With r²SCAN, we obtain for K2S3 (Cmc21) a formation energy of -0.97 eV per atom. Experimentally, it has a formation enthalpy of -467.3 kJ/mol (powder, 298.15 K, National Bureau of Standards selected value from evaluated thermochemical measurements).

Calculations on the (100) surface of NiTi (Pnma) (10.2 Å film) with r²SCAN yield a density of states within about 0.2 eV of the Fermi level of 0.911 states/eV per atom.

Calculations on CuPt$_6$Co$_4$Fe (Pmm2) with HISS (remark: doubtful: the cell isn't fully relaxed) yield a density of states within about 0.4 eV of the Fermi level of 0.236 states/eV per atom, a spin polarisation near the Fermi level of -16.38 % and a largest spin moment on one atom of 3.583 μB.

Calculations on a neutral Y vacancy (V$_{Y}$) in Ni$_2$YCaAs$_2$ (P6$_3$/mmc) (36-atom simulation cell) with r2SCAN+rVV10 yield a density of states within about 0.4 eV of the Fermi level of 0.586 states/eV per atom.

Calculations on a neutral Ba-on-Y antisite (Ba$_{Y}$) in Zn$_2$YBaGe$_2$ (P6$_3$/mmc) (36-atom simulation cell) with r²SCAN yield a density of states within about 0.4 eV of the Fermi level of 0.475 states/eV per atom.

With WC, we obtain for PbO2 (Pnma) a volume of 13.8 Å³ per atom. As measured, PbO2 (P42/mnm) has a volume of 13.88 Å³/atom (diffraction).

Calculations on a (110)-oriented In$_2$AuCa surface (Cmcm) (slab thickness = 8.4 Å) with r²SCAN yield a density of states within about 0.2 eV of the Fermi level of 0.415 states/eV per atom.

Calculations on a neutral Sc-on-Al antisite (Sc$_{Al}$) (site 2 of 2) in Al$_3$InSc$_2$N$_6$ (P$\bar{3}$m1) (48-atom simulation cell) with HSE06 yield a calculated widest gap near the Fermi level of 2.303 eV and a calculated gap between filled and empty levels of 2.303 eV.

Calculations on a neutral S self-interstitial (S$_{i}$) in VKS$_2$O$_8$ (R$\bar{3}$) (36-atom simulation cell) with r2SCAN+D3(BJ) yield a net spin moment of the cell of 6 μB and a largest spin moment on one atom of 1.663 μB.

Calculations on a neutral Zn interstitial in BaSrZn2 (R3m) (28-atom cell, from the pure elements) with r²SCAN yield a formation energy of 0.03 eV.

With WC, we obtain for arsenopyrite-type rhodium diphosphide a calculated band gap of 0.44 eV. In the lab, RhP2 (P21/c) shows an optical gap of 1.0 eV (powder, 298 K, approximate, diffuse reflectance).

Calculations on a neutral S-on-Pt antisite (S$_{Pt}$) (next to 5 Se and 1 Te) in Pt$_4$SSe$_4$Te$_3$ (Cm) (24-atom simulation cell) with HSE06 yield a density of states within about 0.4 eV of the Fermi level of 0.169 states/eV per atom.

Calculations on the (001) surface of BaSO4 (Pnma) (3.6 Å film) with PBEsol yield an ionization potential of 6.43 eV.

With PBEsol+DMFT, we obtain for a (001)-oriented FeCaGe$_2$O$_6$ surface (C2/c) (slab thickness = 5.2 Å) a largest lasting moment of a d shell in the paramagnet of 3.852 μB and a largest instantaneous moment of a d shell of 3.877 μB.

Calculations on a (010)-oriented Pt$_2$Hf$_3$Sc surface (Pmc2$_1$) (slab thickness = 8.1 Å) with r²SCAN yield a surface energy of 2.09 J/m².

With r²SCAN, we obtain for a neutral Mg vacancy (V$_{Mg}$) (next to 7 Mg and 7 Pd) in Pd$_3$Mg$_4$ (R$\bar{3}$) (28-atom simulation cell) (remark: doubtful: a label or description may not fit the structure that was computed) a mean outward shift of the defect site's first shell of neighbours of -0.204 Å.

With LDA, we obtain for a sheet of Hf2TiS6 a calculated widest gap near the Fermi level of 0.666 eV and a calculated gap between filled and empty levels of 0.666 eV.

Calculations on SrH4N2 (I41/amd) with SCAN yield a calculated smallest direct gap of 2.846 eV.

With MS-B86bl, we obtain for a slab cut parallel to the (001) plane of Pb$_3$S$_2$Br$_2$ (about 8 Å thick, orientation given in the ordered crystal's axes, with iodine in place of the outermost bromine) an electron affinity of 3.40 eV.

With evGW@r2SCAN, we obtain for a neutral Al-on-In antisite (next to 4 As) in In3AlAs3Sb (Pm) (32-atom cell) a calculated widest gap near the Fermi level of 0.505 eV and a calculated gap between filled and empty levels of 0.505 eV.

Calculations on Nb$_5$Ta$_3$As$_3$P$_5$ (Cm) with HSE06 yield a density of states within about 0.4 eV of the Fermi level of 0.140 states/eV per atom.

With WC, we obtain for a (010)-oriented PtIrGe$_2$ surface (P2$_1$/m) (slab thickness = 7.4 Å) a density of states within about 0.2 eV of the Fermi level of 0.498 states/eV per atom.

With SevenNet-l3i5 (machine-learned potential), we obtain for HfTeH$_2$ (R3m) a bulk modulus of 77 GPa.

With r²SCAN, we obtain for the (110) surface of AgCu5Zn4 (P4/mmm) (4.2 Å film) (remark: doubtful: the cells may differ in a second way, such as a distortion that only some of them made, so their differences needn't come from the stated change) a density of states within about 0.2 eV of the Fermi level of 0.400 states/eV per atom.